Simulation summary

compound; symmetry; system; expt.; theory; remark; result
orthorhombic ordered Ba₀.₅Sr₀.₅TiO₃; Imm2; +1.2% (010) biaxial strain; -; MACE-MPA-0 (machine-learned potential); -; "energy relative to the unstrained cell 1.787 meV/atom; mean in-plane stress, positive in tension 1.748 GPa"
tetragonal Na₂CaNI; P4/mmm; under uniaxial strain of +3% in the [100] direction, other dimensions fixed; -; PBE+D2; -; "energy relative to the unstrained cell 3.714 meV/atom; uniaxial stress, positive in tension 1.861 GPa"
rock-salt HfN; Fm-3m; -; volume = 11.53 Å³/atom (diffraction); LAK; -; volume 11.8 Å³ per atom
orthorhombic CoAu₂Ag; Pmm2; +1% (001) biaxial strain; -; LDA; -; "density of states within about 0.2 eV of the Fermi level 1.189 states/eV per atom; mean Fermi velocity 2.518 10⁵ m/s; spin polarisation near the Fermi level -73.04 %; largest spin moment on one atom 1.766 μB"
monoclinic ordered NiGe₀.₂₅Si₀.₇₅; Pm; -; -; PBE; -; density of states within about 0.2 eV of the Fermi level 0.299 states/eV per atom
trigonal Cd₃Be₃SSe₅; P3m1; -4.5% (0001) biaxial strain, out-of-plane dimension fixed; -; PBEsol+D3; -; hole mass (harmonic mean over directions) 0.376 m_e
monoclinic Na₂H₃CO₄F; P2₁/m; -1% (010) biaxial strain; -; mBJ; doubtful; hole mass (harmonic mean over directions) 8.751 m_e
Y2In2AlN5; Imm2; at 6 GPa; -; PBE; -; electron effective mass 0.22 electron masses
Ge4Te3Se; -; sheet; -; PBE; -; ionization energy 4.30 eV
orthorhombic KY₂CuS₄; Cmcm; +1% (001) biaxial strain; KY2CuS4 (Cmcm): a = 3.947, b = 13.345, c = 13.668 Å (153 K, X-ray diffraction, on the paper's own axes); PBEsol; -; "lattice constant a 3.939 Å; lattice constant b 13.46 Å; lattice constant c 13.43 Å; density 3.813 g/cm³; mean distance to the nearest neighbour 2.559 Å; shortest distance from K to its first shell of neighbours 3.089 Å"
cubic Na₃SbO₄; I4̄3m; -; -; PBE+D3(BJ); -; hole mass (harmonic mean over directions) 2.148 m_e
HfTiVN3; P3m1; at 4 GPa; -; PET-MAD-S 1.6 (machine-learned potential); -; volume 9.8 Å³ per atom